Simulation summary

A neutral In vacancy in Pd4Au3In2 in C2/m (36-atom cell) was studied in r²SCAN (remark: doubtful), where its DOS within ~0.4 eV of EF equals 0.366 states/eV per atom.
A C_S center in 2H-NbS2 in P6_3/mmc (substitution level 1/16) was studied in rev-vdW-DF2, where its DOS within ~0.4 eV of EF equals 0.547 states/eV per atom.
Within SevenNet-l3i5 (machine-learned potential), Hf2WSi2 in P4/mbm is found to have a single-crystal elastic constant C44 of 86.65 GPa, a Poisson's ratio (Voigt–Reuss–Hill average) of 0.315, a longitudinal sound velocity vl (polycrystalline) of 4.726 km/s, an isotropic aggregate VS of 2.455 km/s and a Debye temperature (elastic) of 319.5 K.
Within PBEsol, an Ag_Si center in chalcopyrite MgSiAs2 in I-42d (substitution level 1/16) (remark: doubtful) is found to have a ΔE_sub of 2.68 eV.
La2Ni4AgP3 in P-4m2 was studied in r²SCAN, where its DOS within ~0.4 eV of EF equals 0.543 states/eV per atom.
Within PBEsol, Hf3CuGa3 in C2/m is found to have a ΔEf of -0.50 eV per atom.
Y3Pd2Mg in P4/mmm was studied in LDA, where its volume equals 21.8 Å³ per atom.
Within mBEEF, rutile GeO2 in P4_2/mnm is found to have a calculated widest DOS gap near the Fermi level EF of 2.332 eV and a calculated HOMO-LUMO gap of 2.332 eV. Measurements on it find a band gap of 4.68 eV (rutile, 10 K, optical absorption).
The (010) surface of Ba2CoN2 in C2/m (8.4 Å film) was studied in r²SCAN (remark: doubtful: the cell isn't fully relaxed), where its surface energy per unit area equals 0.53 J m⁻².
Within r²SCAN, the (11-20) surface plane of Pt3Ni in R-3m (5.4 Å thick) is found to have a vacuum work function of 5.19 eV.
A Ga_Sn center (5-fold site) in Sr2Rh4Sn3Sb in C222 (substitution level 1/9) was studied in PBEsol, where its DOS within ~0.4 eV of EF equals 0.533 states/eV per atom.
Within r²SCAN, the (0001) surface of Ca2Mg4Zn in R-3m (22.2 Å film) is found to have a vacuum work function of 3.86 eV.
Ge2SeTe in Pmc2_1 was studied in LDA (remark: doubtful: it includes the strain energy of another functional's geometry), where its ΔEf equals -0.09 eV per atom.
A Rh_Cu center in 2H β-CuCNS (doped with 25% rhodium) was studied in HSE06 (remark: doubtful), where its total spin magnetic moment of the cell equals 0.222 Bohr magnetons and its largest atomic spin magnetic moment equals 0.258 Bohr magnetons.
Within HISS, the (11-20) surface plane of Pb2STe in R3m (8.5 Å thick) is found to have an E_vac − E_CBM of 3.25 eV.
A two-dimensional crystal of HfBiTe in R-3m (layer count 1) was studied in mBEEF (remark: doubtful), where its vacuum work function equals 4.85 eV.